First-principles data

Te<sub>3</sub>Tl<sub>2</sub> [Cc, no. 9], at the r2SCAN+rVV10 geometry by QSGW => computed band gap E<sub>g</sub> 0.84 eV; vs measured: Te3Tl2 (C2/c): band gap 0.7 eV (single crystal, conductivity and Hall effect)
FeGe2 [I4/mcm] by HSEsol => spin magnetic moment of Fe 2.53 μ_B; vs measured: ordered moment 1 μB (for Fe, 4.2 K, approximate)
Ir<sub>2</sub>Lu [Fd-3m, no. 227] by DFT-HSE06 => ΔE<sub>f</sub> -0.87 eV atom⁻¹
LaIr2 [Fd-3m] by MS2 => cell volume per atom 18.5 Å³/atom; vs measured: volume 18.92 Å³/atom (diffraction)